First-principles data

Q: What does r2SCAN meta-GGA give for LiCoSeS in I212121?
A: The mass per unit volume is 3.63 g/cm³, the atomisation energy per atom is 3.61 eV per atom and the electronic density of states at the Fermi level N(E_F) is 0.731 per eV per atom.

Q: What does r2SCAN meta-GGA give for cubic NiNp in Fd-3m (non-spin-polarized)?
A: The heat of formation is -0.1 eV per atom.

Q: What does r2SCAN meta-GGA give for hexagonal GaIn2Ni3 in P6/mmm?
A: The mass per unit volume is 8.18 g/cm³, the energy relative to competing phases is 46 meV atom⁻¹, the atomisation energy per atom is 3.84 eV per atom and the electronic density of states at the Fermi level N(E_F) is 0.37 per eV per atom.

Q: What does r2SCAN meta-GGA give for tetragonal Co2TaB4 in P-4m2?
A: The bulk modulus is 314 GPa.

Q: What does r2SCAN meta-GGA give for Sc2NiRh in Fm-3m?
A: The V/N is 16 Å³/atom.

Task: estimate the DFT-LDA result for monoclinic Bi2O6S in C2/c.
Answer: heat of formation -1.7 eV per atom

Task: estimate the r2SCAN meta-GGA result for tetragonal Co2LiS2 in P4mm.
Answer: net magnetization 0.0 Bohr magnetons per atom

Q: What does DFT (PBE) give for tetragonal Cs2UO4 (cesium uranate) in I4/mmm?
A: The V/N is 22 Å³/atom.

Task: estimate the r2SCAN meta-GGA result for tetragonal ZnEu2N2 in I4/mmm.
Answer: highest magnetic moment on any atom 6.45 μB, saturation magnetization 1.93 T, absolute value of the spin polarization at E_F 92 % and energy change from FM to the most stable non-FM ordering 48 meV per magnetic atom

Task: estimate the the RPA on formation and cohesion (on PBEsol's orbitals) result for rock-salt scandium phosphide.
Answer: random-phase-approximation (RPA) formation energy -1.61 eV per atom and cohesive energy E_coh from ACFDT-RPA 5.11 eV per atom
Measurements on it find a formation enthalpy of -343 kJ/mol (298 K, Knudsen effusion at 1767-2209 K) and a cohesive energy of 1062 kJ/mol (heats of formation).

Task: estimate the r²SCAN+U+rVV10 result for triclinic TiFeF8 in P-1.
Answer: V/N 12 Å³/atom

Task: estimate the r2SCAN meta-GGA result for tetragonal InPt2Y2 in P4/mbm.
Answer: bulk modulus 107 GPa